{"compound": "BaSiTe3", "space_group": "#2", "method": "HSE06", "electron effective mass [m₀]": 0.70}
{"compound": "rock-salt TiN", "space_group": "Fm-3m", "system": "+3.6% shear strain between [001] and [110]", "method": "r²SCAN", "calculated band gap Eg [eV]": 0.0, "observed": "unstrained TiN (rock-salt (B1), Fm-3m): band gap = 0 eV (a metal, no gap)"}
{"compound": "AgNi", "space_group": "#221", "method": "PET-OMat-S (machine-learned potential)", "G_VRH [GPa]": 29.44, "Hill-averaged Young's modulus [GPa]": 82.21, "elastic stiffness coefficient c11 [GPa]": 134.6, "elastic stiffness coefficient c12 [GPa]": 130.6, "elastic stiffness coefficient c44 [GPa]": 88.73, "Poisson's ratio from the Hill-averaged bulk and shear moduli": 0.396}
{"compound": "ordered Mg0.75Cd0.25O", "space_group": "#47", "system": "at the lattice parameters of Mg3ZnO4", "method": "DD-r²SCANH", "calculated direct band gap [eV]": 6.614}
{"compound": "Ti", "space_group": "P6/mmm", "system": "+1.5% uniaxial strain along [0001]", "method": "optB88-vdW", "mean atomic volume [Å³ per atom]": 17, "observed": "unstrained Ti (P63/mmc): volume = 17.64 Å³/atom (diffraction)"}
{"compound": "Hf5ZrGa3O3", "space_group": "#8", "method": "GGA-PBEsol", "calculated band gap Eg [eV]": 0.0}
{"compound": "Na2Li2SSe", "space_group": "P4mm", "method": "GW (G0W0@r²SCAN)", "calculated band gap Eg [eV]": 4.7}
{"compound": "GeSi8C", "space_group": "R3m", "system": "at 8 GPa", "method": "rVV10", "DOS within ~0.2 eV of EF [states/eV per atom]": 0.076}